DFT results

Task: estimate the GW (G₀W₀@HSE06) result for ordered Ba0.5Ca0.5Al2Se2Te2 [C222, #21].
Answer: calculated minimum direct band gap 3.934 eV and median optical transition energy 6.681 eV

Task: estimate the DFT (LDA) result for CuAgPS4 [I-4, #82].
Answer: average DOS within approximately ±0.2 eV of the Fermi level 0.629 states/eV per atom

Task: estimate the MACE-MPA-0+D3(BJ) (machine-learned potential) result for ordered Sr0.5Ca0.5As2O4 [Cm, #8].
Answer: wavenumber of the lowest-lying optical phonon at the Brillouin zone centre (negative if imaginary) -232.7 cm^-1

Task: estimate the PBEsol0 result for Zn2HgMg3S6 [Cm, #8].
Answer: calculated minimum direct band gap 3.512 eV

Task: estimate the DFT-r2SCAN result for Mg2V2O7 [P-1] (+3% biaxial strain in the (001) plane, other dimensions held) (remark: doubtful).
Answer: electron band mass 4.34 m0

Task: estimate the HSEsol result for ordered AgGe0.5Si0.5Te2 [C2, #5] (remark: doubtful: a label or description may not fit the structure that was computed).
Answer: calculated energy band gap 0.7 eV

Task: estimate the PET-MAD-S 1.6 (machine-learned potential) result for B5P2AsSb2 [R3m, #160].
Answer: wavenumber of the lowest-lying optical phonon at the Brillouin zone centre (negative if imaginary) 47.87 cm^-1

Q: What does MACE-MPA-0 (machine-learned potential) give for Sr2ZrAu3Sb4 [P-4m2]?
A: The c44 is 9.21 GPa, the Poisson's ratio νH in the Hill approximation is 0.396, the longitudinal wave velocity of the polycrystalline aggregate is 3.095 km s⁻¹, the S-wave velocity of the polycrystalline material is 1.286 km s⁻¹ and the elastic-constant Debye temperature TD is 145.2 K.

Task: estimate the DFT (LDA) result for ZrSi3 [Pm-3m, #221].
Answer: c33 150.3 GPa, c44 62.51 GPa, Poisson's ratio νH in the Hill approximation 0.335, longitudinal wave velocity of the polycrystalline aggregate 6.256 km s⁻¹, S-wave velocity of the polycrystalline material 3.115 km s⁻¹ and elastic-constant Debye temperature TD 420.6 K

Q: What does DFT (LDA) give for Na2GeN2 [C2/m, #12] (remark: doubtful: it includes the strain energy of another functional's geometry)?
A: The E_f is 0.0 eV/atom.

Q: What does PET-OMat-S (machine-learned potential) give for ordered Mg2AgAu2In0.5Ga0.5 [P2/m, #10]?
A: The isotropic shear modulus μ (Hill approximation) is 19.02 GPa, the VRH Young's modulus is 52.66 GPa, the Poisson's ratio νH in the Hill approximation is 0.384, the longitudinal wave velocity of the polycrystalline aggregate is 3.229 km s⁻¹, the S-wave velocity of the polycrystalline material is 1.402 km s⁻¹ and the elastic-constant Debye temperature TD is 178.6 K.

Q: What does DFT-HSE06 give for ZnAgCuSiSe2Te2 [C2, #5]?
A: The calculated energy band gap is 0.9 eV.

Task: estimate the DFT-r2SCAN result for RhNi7 [Fm-3m].
Answer: E_f 0.0 eV/atom

Task: estimate the DFT-HSE06 result for PbPtSr [P213, #198] (remark: doubtful: it includes the strain energy of another functional's geometry).
Answer: E_f -0.7 eV/atom

Q: What does PET-OMat-S (machine-learned potential) give for Pt3Cu2IrMo2 [Pmm2, #25]?
A: The isotropic shear modulus μ (Hill approximation) is 79.64 GPa, the VRH Young's modulus is 214.3 GPa, the Poisson's ratio νH in the Hill approximation is 0.345, the longitudinal wave velocity of the polycrystalline aggregate is 4.652 km s⁻¹, the S-wave velocity of the polycrystalline material is 2.260 km s⁻¹ and the elastic-constant Debye temperature TD is 309.4 K.

Q: What does DFT-HSE06 give for Al9NiRu2Ta4 [P4mm, #99] (-1.5% biaxial strain in the (001) plane)?
A: The average DOS within approximately ±0.4 eV of the Fermi level is 0.477 states/eV per atom, the E_strain is 4.875 meV atom⁻¹ and the average in-plane normal stress (+ tensile, − compressive) is -3.369 GPa.

Task: estimate the rVV10 result for C9H7P3 [P-1, #2] (+1% biaxial strain in the (001) plane).
Answer: mh* (harmonic average over directions) 1.851 m0, E_strain 0.108 meV atom⁻¹ and average in-plane normal stress (+ tensile, − compressive) 0.162 GPa

Q: What does DFT-HSE06 give for Cs6OSe2 [P-3m1, #164] (at 1.5 GPa)?
A: The volume per atom is 36 Å³/atom.

Task: estimate the DFT-PBEsol result for zirconia (ZrO2) [P42/nmc, #137].
Answer: mass per unit volume 6.145 g/cm3, mean nearest-neighbour distance 2.077 angstrom, lattice parameter a 3.587 angstrom, cell length c 5.176 angstrom and minimum distance from Zr to any other atom 2.077 angstrom
When it is measured, the density is 6.1 g/cm³ (tetragonal, theoretical density) and a = 5.11 Å (tetragonal, face-centred fluorite-type cell).

Task: estimate the DFT-r2SCAN result for Nb2SbO7F [Cmmm, #65] (+1.5% biaxial strain in the (001) plane).
Answer: electron band mass 0.33 m0

Task: estimate the rMS-RPBEl result for Ni4Mo [I4/m, #87].
Answer: volume per atom 11 Å³/atom
Experiment gives Ni4Mo (I4/m) a volume of 11.66 Å³/atom (diffraction).

Q: What does DFT (LDA) give for Rb2O [Fm-3m] (on the lattice of K2O)?
A: The isotropic shear modulus μ (Hill approximation) is 21.36 GPa, the VRH Young's modulus is 58.45 GPa, the c11 is 135.8 GPa, the c12 is 43.12 GPa and the c44 is 11.96 GPa.

Q: What does DFT-PBEsol give for rhombohedral Cr2Se3 [R-3] (-3% biaxial strain in the (0001) plane)?
A: The calculated energy band gap is 0.0 eV.

Q: What does DFT-PBEsol give for magnesium orthogermanate (Mg2GeO4) [Fd-3m, #227]?
A: The E_f is -2.5 eV/atom.